Benchmark for AlB2-type MgB2 (P6/mmm)

Shear modulus
- calculated, DFT (r2SCAN): 128 GPa
- calculated, r2SCANh: 128 GPa
- calculated, vdW-DF2: 107 GPa
- calculated, LAK: 132 GPa
- calculated, DFT (PBE): 118 GPa
- calculated, PBE0: 127 GPa
- calculated, revTPSS: 125 GPa
- calculated, RPBE: 114 GPa
- calculated, r2SCAN+rVV10: 129 GPa
- calculated, hybrid DFT (HSE06): 127 GPa
- calculated, DFT-LDA: 130.2 GPa
- calculated, B3LYP: 120 GPa
- calculated, DFT (PBEsol): 123.6 GPa
- calculated, BLYP: 109 GPa
- lab: 115.3 GPa (ceramic, resonant ultrasound spectroscopy)
- lab: 115.6 GPa (polycrystal, 295 K, resonant ultrasound spectroscopy)

Resistivity at 300 K
- calculated, DFT (r2SCAN): 6.474 μΩ cm
- calculated, DFT (PBEsol): 5.77 μΩ cm
- lab: 9.6 μΩ cm (polycrystal, 300 K)
- lab: 10 μΩ cm (AlB2 type, 300 K, clean sample)

Lattice constant a
- calculated, DFT (PBE): 3.076 Å
- calculated, hybrid DFT (HSE06): 3.072 Å
- calculated, revPBE+D3: 3.036 Å
- calculated, DFT (PBEsol): 3.063 Å
- calculated, vdW-DF2: 3.085 Å
- calculated, DFT-LDA: 3.039 Å
- calculated, SCAN: 3.062 Å
- calculated, PBE0: 3.074 Å
- calculated, r2SCAN0: 3.07 Å
- calculated, optB86b-vdW: 3.076 Å
- calculated, PBE+D3: 3.047 Å
- calculated, rev-vdW-DF2: 3.072 Å
- calculated, DFT (r2SCAN): 3.069 Å
- calculated, r2SCAN+rVV10: 3.066 Å
- lab: 3.083 Å (AlB2 type)
- lab: 3.086 Å (hexagonal)